According to GGA-PBEsol, Y2Ta2O9 in C2/m has a computed band gap E_g of 0.00 eV.
At the GGA-PBEsol level, CoRuAl2 in P4/mmm (remark: without LO-TO splitting) shows a highest-frequency Γ mode without LO–TO splitting of 387 cm^-1.
According to GGA-PBEsol, ordered Mg0.25Zn0.75O in R3m (ε_[1-100] = -2%, uniaxial) has a strain energy E_s of 1.732 meV per atom and a uniaxial stress (tension positive) of -2.145 GPa.
According to GGA-PBEsol, YSc2AlN4 in C2 (biaxial ε_∥ = -1.5%, (100) plane) has an a-axis length of 6.325 Å, a b-axis length of 12.45 Å, a c-axis lattice parameter of 5.454 Å, a mass per unit volume of 4.893 g/cc, a ⟨d_NN⟩ of 2.138 Å and a shortest bond length from Sc to its first coordination sphere of 2.117 Å.
According to PET-OMat-S (machine-learned potential), Pb3HgMgTe5 in R3m (ε_[0001] = +1.6%, uniaxial) has a strain energy E_s of 0.957 meV per atom and a uniaxial stress (tension positive) of 0.695 GPa.
At the GGA-PBE level, Ni2ZnGe in Fm-3m (remark: without LO-TO splitting) shows a highest-frequency Γ mode without LO–TO splitting of 205 cm^-1.
At the SevenNet-0+D3(BJ) (machine-learned potential) level, ordered Bi2SbTe2.5Se0.5 in P3m1 shows a V/N of 32.3 Å³/atom.
According to r²SCAN, Ga6P5As in P3m1 (sheared by +2.25% between the [0001] and [1-100] axes) has a computed band gap E_g of 1.40 eV.
At the r²SCAN level, a nanosheet of ordered NiSe0.5Te0.5 (remark: doubtful) shows a workfunction of 5.24 eV.
At the DFT-LDA level, PbTaAsO6 in P312 shows a directional harmonic mean hole mass ⟨1/m_h*⟩⁻¹ of 0.596 m_e.
According to HSE06@PBE, ordered Ga0.5Al0.5P0.5Sb0.5 in Pm has a computed E_g (direct) of 0.798 eV.
According to GGA-PBE, ordered Ta0.75Nb0.25NO in Cm (remark: doubtful) has a CBM effective mass of 1.52 m_e.
According to GGA-PBEsol, a nanosheet of NbSSe has a D(E) averaged from about 0.2 eV below to about 0.2 eV above E_F of 0.918 states/eV per atom and an average in-plane Young's modulus of the sheet of 90.36 N/m.
According to GLLB-SC, a nanosheet of aluminum nitride (AlN) has a CBM effective mass of 0.51 m_e.
According to GW (G0W0 from PBE), SnPbSeTe in Pmn21 (remark: doubtful: the k-points may have missed a band edge, or a crossing of bands) has a computed band gap E_g of 0.82 eV.
At the PET-MAD-S 1.6+D3(BJ) (machine-learned potential) level, ordered Mo0.5W0.5S2 in P-6m2 shows a V/N of 17.9 Å³/atom.
At the PET-OMat-S (machine-learned potential) level, Au4CoAgSn6 in P3m1 shows a min. optical phonon freq. at Γ (imag. as negative) of 28.25 cm^-1.
According to GGA-PBEsol, Ba2ZrSnO6 in P4/mmm (ε_[001] = -3%, uniaxial) has a strain energy E_s of 12.27 meV per atom and a uniaxial stress (tension positive) of -9.238 GPa.
Measurements on Tl3AsSe3 (R3m) find a volume of 28.50 Å³/atom (diffraction). At the r²SCAN level, thallium arsenic selenide (Tl3AsSe3) in R3m shows a V/N of 30.1 Å³/atom.
At the GGA-PBE level, B2 cobalt aluminide shows a D(E) averaged from about 0.2 eV below to about 0.2 eV above E_F of 0.385 states/eV per atom and a mean Fermi velocity ⟨v_F⟩ of 3.370 10⁵ m/s.
According to GW (G0W0 from PBE), LiHNb2O6 in R3 (pressure: 6 GPa) has a computed E_g (direct) of 4.448 eV.
According to DFT-LDA, In2AlSb2As in P3m1 has a bulk modulus of 53 GPa.
At the PET-OMAD-S (machine-learned potential) level, CrReS6 in P4/m (pressure: 10 GPa) shows a V/N of 17.6 Å³/atom.
According to MACE-MPA-0 (machine-learned potential), ordered Ta0.25Nb0.75N in P-6m2 (biaxial ε_∥ = +0.5%, (10-10) plane) has a V/N of 10.9 Å³/atom.